Calculated properties

| formula | symmetry | case | measured | method | remark | result |
|---|---|---|---|---|---|---|
| Ba2ZrTiO6 | P4/mmm | +2.4% biaxial strain in the (001) plane | - | DFT (PBEsol) | - | mean electron mass 0.60 electron masses |
| WC-type niobium(III) nitride | P6̄m2 | - | - | DFT (PBE) | doubtful: it includes the strain energy of another functional's geometry | energy relative to the rocksalt structure -180.7 meV/atom |
| V-Zn compound VZn₃ | Pm3̄m | -4.5% biaxial strain in the (001) plane | - | DFT (PBE) | without LO-TO splitting | top optical phonon 295 cm⁻¹ |
| lithium metaniobate | C2/m | - | LiNbO3 (R3c): volume 10.55 Å³/atom (diffraction) | vdW-DF-cx | - | volume 11.9 Å³ per atom |
| BN | P-6m2 | - | optical gap 6.04 eV (deep-UV cryogenic micro-photoluminescence of the exciton) | DFT (LDA) | - | calculated band gap 4.20 eV |
| BCT-zinc monoxide | - | - | - | DFT (LDA) | - | energy relative to the wurtzite structure 36.31 meV/atom |
| Pd₄SiGe₃ | P2₁/m | at 3 GPa | - | DFT (LDA) | - | density of states within about 0.4 eV of the Fermi level 0.275 states/eV per atom |
| Ge5Si9 | Cm | +1.2% shear strain between [001] and [010] | - | Tersoff (force field) | - | energy relative to the unstrained cell 0.610 meV/atom; shear stress 0.789 GPa |
| indium gallium aluminum phosphide (In₂GaAlP₄) | Cm | -3% biaxial strain in the (001) plane, other dimensions held | - | DFT (r2SCAN) | - | calculated smallest direct gap 1.766 eV |
| Cd2SSe | R-3m | - | - | LDA (VWN) | doubtful | density of states within about 0.2 eV of the Fermi level 0.155 states/eV per atom |
| tin tungsten sulfide (SnWS₄) | Imma | +0.5% biaxial strain in the (001) plane | - | DFT (PBE) | - | longest distance from S to its first shell of neighbours 2.690 Å; strain normal to the (001) plane -0.321 % |
| PbTiO₂S | P4mm | at 10 GPa | - | PW91 | doubtful | mean electron mass 0.77 electron masses |